First-principles data

Crystal; Space group; System; Theory; Computed band gap [eV]; lab value
monoclinic barium acetylide (BaC2); C2/c, monoclinic; -; GW (G0W0@PBE); 3.95; -
cubic Laves phase BiAu2; -; at 1.5 GPa; rVV10; 0.00; BiAu2 (Fd-3m) at ambient pressure: band gap 0 eV (a metal, no gap)